Computed values

When cubic gallium arsenide is calculated with GW (G₀W₀@PBEsol), the calculated lowest direct bandgap is 1.282 eV. As measured, GaAs (F-43m) has a band gap of 1.42 eV (zincblende, 300 K, spectroscopic ellipsometry).
When AlBAs2 in P-4m2 (+2% (001) biaxial strain, out-of-plane dimension fixed) is calculated with HSE06@PBE, the calculated lowest direct bandgap is 1.416 eV.
We ran PBEsol on cristobalite-type boron phosphate in I-4 (under biaxial strain of +1% in the (100) plane) and found that its average electron effective mass is 0.58 m_0.
When B1 hafnium nitride is calculated with PET-OMAD-S (machine-learned potential), the volume is 11 Å³/atom. In the lab, HfN (Fm-3m) shows a volume of 11.53 Å³/atom (diffraction).
We ran MACE-MPA-0 (machine-learned potential) on α-tin in Fd-3m (under biaxial strain of -3% in the (001) plane) and found that its strain energy E_s is 8.776 meV/atom and its average in-plane stress (σ_xx + σ_yy)/2 (tensile > 0) is -1.325 GPa.
We ran PBEsol on rock-salt titanium carbide (-1.5% uniaxial deformation along [111]) and found that its a-axis length is 4.283 Å, its density is 5.065 g cm⁻³, its mean distance to the closest neighbouring atom is 2.141 Å, its shortest C nearest-neighbour distance is 2.141 Å, its longest C bond length in the first coordination shell is 2.141 Å and its avg. transverse strain ε_T is 0.375 %. In experiments on unstrained TiC (Fm-3m), a = 4.32 Å. In experiments on unstrained TiC (cubic, Fm-3m), the density is 4.92 g/cm³ (theoretical).
We ran GLLB-SC on ordered Ga0.25Al0.75N in I-42m (under biaxial strain of -1.5% in the (100) plane) (remark: doubtful) and found that its hole conductivity effective mass (directional harmonic mean) is 0.809 m_0.
When Na3As-type sodium antimonide is calculated with r²SCAN, the volume is 29 Å³/atom. Experimentally, it has a volume of 29.48 Å³/atom (diffraction).
When ordered W0.5Mo0.5Si2 in Cmmm is calculated with r²SCAN, the K_0 is 226 GPa.
We ran PBEsol on rhombohedral Sb in R-3m (-2.25% biaxial strain in the (10-10) plane) and found that its c-axis lattice parameter is 10.82 Å, its density is 6.970 g cm⁻³, its mean distance to the closest neighbouring atom is 2.902 Å, its shortest Sb nearest-neighbour distance is 2.902 Å and its perpendicular strain ε_⊥ along the (10-10) normal is 1.847 %. In the lab, unstrained Sb (R-3m) shows a density of 6.691 g/cm³ (293 K). In the lab, unstrained Sb (trigonal, R-3m) shows a = 4.307, c = 11.273 Å.
We ran HSE06@PBE on 1T-tin disulfide (under biaxial strain of -0.75% in the (0001) plane) (remark: doubtful: the cell may not be fully relaxed) and found that its calculated energy gap is 2.1 eV. In the lab, unstrained SnS2 (P-3m1) shows a band gap of 2.28 eV (single crystal, XPS and inverse photoemission).
We ran PBEsol on TaSi in Pm-3m (remark: doubtful) and found that its average band velocity magnitude at E_F is 4.928 10⁵ m/s.